Calculations on Fe7Ni (space group Pmmm) with DFT-PBEsol yield a density of states N(E) averaged over approximately E_F ± 0.2 eV of 1.180 states/eV per atom, a spin polarisation in the vicinity of the Fermi level of -11.56 % and a maximum spin magnetic moment on a single atom of 2.539 μB. With PET-OMat-S (machine-learned potential), we obtain for Pd7Sn3 (space group C2/m) (+2% isotropic strain within the (001) plane) a V/N of 17.2 Å³/atom. With MACE-MPA-0 (machine-learned potential), we obtain for Sm2Au2In (space group Cmmm) a minimum optical phonon frequency ω_min at the Γ point (imaginary modes negative) of 51.13 1/cm. With vdW-DF3-opt1, we obtain for Cs2AgAuTe2 (space group P-6m2) a formation energy per atom of -0.68 eV per atom. Experiment gives La3Ni4Ga2 (C2/m) a volume of 19.89 Å³/atom (diffraction). With MACE-MPA-0 (machine-learned potential), we obtain for La3Ni4Ga2 (space group C2/m) a V/N of 19.8 Å³/atom. With WC, we obtain for Ba3InO (space group Pm-3m) (remark: without LO-TO splitting) a highest-frequency Γ mode without LO–TO splitting of 171 1/cm. With DFT-HSE06, we obtain for V2GaC MAX phase (+2.4% isotropic strain within the (10-10) plane) a density of states N(E) averaged over approximately E_F ± 0.2 eV of 0.429 states/eV per atom, an energy difference ΔE with respect to the unstrained lattice of 17.20 meV atom⁻¹ and an average in-plane stress (tensile positive) of 9.352 GPa. With PBE0, we obtain for Y2ScGaN4 (space group Cmmm) a calculated minimum direct band gap of 2.358 eV.